Calculated properties

double perovskite Ca2CrSbO6 by r2SCAN meta-GGA => maximum on-site magnetic moment 2.42 Bohr magnetons, J_s 0.31 T, energy gain of the FM state over the most stable alternative spin configuration 2 meV per magnetic atom; vs measured: ordered moment 2.564 μB (for Cr, 2 K, neutron powder diffraction), saturation moment per atom 0.236 μB (powder, 5 K, magnetometry)
CrVAs2O6 (space group P-31c) by r²SCAN+rVV10 (remark: the magnetic order is undecided) => maximum on-site magnetic moment 2.29 Bohr magnetons, J_s 0.09 T, energy gain of the FM state over the most stable alternative spin configuration -165 meV per magnetic atom